Computed values

DFT-PBEsol run on ordered Sn0.125Si0.375Ge0.5 in P-43m, antimony substituting for silicon (Sb(Si)), 1 in every 12 substituted finished: lattice parameter a = 5.730 Å, mean dopant–neighbour distance over the 4 closest atoms = 2.663 Å, lattice volume change on a per-atom basis = 2.210 %
DFT-r2SCAN run on SrSnP in P4/nmm, (100) facet, 8.6 Å slab finished: work function = 3.3 eV
vdW-DF2 run on TiNbC2 in P4/mmm, neutral titanium vacancy (V(Ti)), 32-atom cell, chemical potentials of the pure elements (remark: doubtful: it includes the strain energy of another functional's geometry) finished: defect formation energy = 5.0 eV
MACE-MPA-0 (machine-learned potential) run on ordered PbHf0.5Zr0.5O3 in P4/mmm finished: average volume per atom = 15 Å^3/atom
DFT-PBE run on GaP (gallium phosphide) in P3m1, silicon substituting for gallium (Si(Ga)), doped at 1 in 18, biaxially strained by +0.75% in the (0001) plane (remark: doubtful) finished: ΔE_sub = 1.2 eV
PBE+D3(BJ) run on 3R-molybdenum diselenide, freestanding sheet, 3-layer stack finished: energy of cleavage = 0.6 J/m2
PBE0@PBE run on alpha-molybdenum trioxide finished: calculated energy gap = 4.2 eV; vs experiment: band gap = 3.0 eV (orthorhombic layered)
DFT-PBE run on chalcopyrite copper gallium diselenide in I-42d, (110) facet, 4.0 Å slab finished: mean nearest-neighbour distance = 2.373 Å, separation of the film's two opposite outermost atomic planes = 2.846 Å, closest atom–atom distance = 2.350 Å
MACE-MPA-0+D3(BJ) (machine-learned potential) run on ZrGeSi4N8 in Pm finished: maximum zone-centre vibrational frequency of the computational cell = 945.6 cm⁻¹
DFT-PBE run on Cu3Zn in R-3m, (11-20) facet, 6.4 Å slab finished: density of states within about 0.2 eV of the Fermi energy = 0.375 states/eV per atom
DFT-HSE06 run on PtS2 (platinum disulfide) in P-3m1, freestanding sheet, 3-layer stack finished: calculated energy gap = 1.1 eV; vs experiment: PtS2 (P-3m1): optical gap = 1.6 eV (nanostructure, 1 layer)
RPBE run on Ni3Al4 in C2/m, (001) facet, 9.0 Å slab finished: work function = 4.1 eV
DFT (LDA) run on RbGaF4 in I-4m2, (100) facet, 7.4 Å slab finished: E_vac − E_CBM = 4.0 eV
r²SCAN+D3(BJ)-ATM run on ZnSn3O4 in I4mm, freestanding sheet, 3-layer stack (remark: doubtful) finished: valence band maximum below the vacuum level = 5.4 eV
DFT-PBEsol run on Ti3Zn3N in Fd-3m, neutral titanium vacancy (V(Ti)), 28-atom cell, chemical potentials of the pure elements finished: defect formation energy = 3.5 eV
DFT-PBEsol run on Ti2CrN3 in Immm, (010) facet, 6.3 Å slab finished: calculated energy gap = 0.0 eV
DFT-PBEsol run on Pt3Ga7 in Im-3m, neutral platinum vacancy (V(Pt)), in the platinum-rich limit, using a cell of 40 atoms finished: defect formation energy = 2.4 eV
DFT-PBEsol run on GeSi2N4 in Pm, neutral nitrogen vacancy (V(N)) (site 5 of 8), 28-atom cell, chemical potentials of the pure elements (remark: doubtful) finished: defect formation energy = 5.6 eV
DFT-PBEsol run on V2TaMoC4 in C2/m, neutral molybdenum antisite on the vanadium site (Mo(V)), calculated in a cell of 32 atoms finished: average outward displacement of the defect's nearest neighbors = 0.047 Å, maximum atomic displacement in the host lattice = 0.068 Å
DFT-PBE run on InGa2As3 in I-4m2, (100) facet, 6.2 Å slab finished: surface energy γ = 0.6 J/m2
Buckingham (force field) run on TiO2 (titanium dioxide) in Pnma, (001) facet, 18.1 Å slab finished: surface energy γ = 0.7 J/m2; vs experiment: TiO2 (rutile, P42/mnm): mean surface energy = 2.2 J/m² (anhydrous surface)
HSE06@PBE run on ordered Si0.5Sn0.5 in P6_3/mmc finished: calculated lowest direct band-gap energy E_dir = 0.824 eV
r²SCAN+D3(BJ)-ATM run on 2H-GaCuO2, (10-10) facet, 13.1 Å slab finished: surface energy γ = 1.1 J/m2
DFT-PBEsol run on ordered Ge0.25Si0.75 in Pmc2_1, (010) facet, 20.1 Å layer with hydrogen surface passivation finished: E_vac − E_CBM = 3.8 eV